Calculated properties

Task: estimate the r2SCAN meta-GGA result for Hf4Ni3Pd (Pmm2, No. 25).
Answer: mean atomic volume 17 Å3/atom

Measurements on Cu2(OH)3Cl (P21/m) find a volume of 10.92 Å³/atom (diffraction).
Task: estimate the r²SCAN+U+rVV10 result for botallackite (Cu2(OH)3Cl).
Answer: mean atomic volume 11 Å3/atom

Task: estimate the r2SCAN meta-GGA result for DyErAg2O4 (P-3m1, No. 164).
Answer: mean atomic volume 16 Å3/atom

Q: What does r2SCAN meta-GGA give for CuAu2Ga2 (Cmc2_1, No. 36)?
A: The mean atomic volume is 16 Å3/atom.

Task: estimate the r²SCAN+U result for FeCrV2O8 (C2/m, No. 12).
Answer: mean atomic volume 12 Å3/atom

Task: estimate the r2SCAN meta-GGA result for HoPdZn (P-62m, No. 189).
Answer: mean atomic volume 19 Å3/atom

Task: estimate the r2SCAN meta-GGA result for Sr2ZrPt4Ga3 (P-4m2, No. 115).
Answer: mean atomic volume 20 Å3/atom

Task: estimate the r²SCAN+rVV10 result for Sr2ZnBi2 (Ibam).
Answer: mean atomic volume 33 Å3/atom

Q: What does r2SCAN meta-GGA give for La2MgPt2 (P4/mbm, No. 127)?
A: The mean atomic volume is 25 Å3/atom.

Q: What does r2SCAN meta-GGA give for Sr4PdIn (C2/c)?
A: The mean atomic volume is 39 Å3/atom.

Task: estimate the r2SCAN meta-GGA result for AcScWO6 (P-31c, No. 163).
Answer: mean atomic volume 15 Å3/atom

Q: What does r2SCAN meta-GGA give for Na4ZnP6O18·6H2O (P-1, No. 2)?
A: The mean atomic volume is 11 Å3/atom.

Q: What does r²SCAN+rVV10 give for K4Ho3BiTe8 (R-3m, No. 166)?
A: The mean atomic volume is 35 Å3/atom.

Task: estimate the r2SCAN meta-GGA result for In2SiF6 (Fm-3m, No. 225).
Answer: mean atomic volume 17 Å3/atom

Q: What does r²SCAN+rVV10 give for C18H20N4NiO6 (P-1, No. 2)?
A: The mean atomic volume is 9 Å3/atom.

Task: estimate the r²SCAN+rVV10 result for C24H30B2N2O2 (P-1, No. 2).
Answer: mean atomic volume 8 Å3/atom